First-principles data

La₂GeI₂ [R-3m, no. 166] | PET-MAD-S 1.6+D3(BJ) (machine-learned potential) | volume 37 Å³/atom [observed: volume 37.51 Å³/atom (diffraction)]
InCo₂Y [Pmma, no. 51] | DFT-PBEsol | volume 17 Å³/atom
ordered In₀.₅Ga₀.₅Sb [P3m1, no. 156] | DFT (r2SCAN) | volume 32 Å³/atom
PdK₂H₃Br [Amm2, no. 38] | DFT (r2SCAN) | volume 19 Å³/atom
Ga₄In₂Te₃S₃ [Cm, no. 8] | PET-OMat-S+D3(BJ) (machine-learned potential) | volume 27 Å³/atom
Hg₂CdSSe₂ [Cmc2₁, no. 36] | hybrid DFT (HSE06) | volume 28 Å³/atom
Zr₅HfP₂As₂ [Cm, no. 8] | PET-OMat-S (machine-learned potential) | volume 20 Å³/atom
WCr₃V₈ [C2/m, no. 12] | DFT (r2SCAN) | volume 13 Å³/atom
K2TlInAu4I8 [P222] | DFT (r2SCAN) | volume 39 Å³/atom
Pt₈Mo₂VNb [Fmmm, no. 69] | DFT (r2SCAN) | volume 15 Å³/atom
Pb₃SeTe₂ [Pmmn, no. 59] | PET-OMat-S (machine-learned potential) | volume 34 Å³/atom
V₂RuBaO₈ [P-3m1, no. 164] | MACE-MPA-0 (machine-learned potential) | volume 16 Å³/atom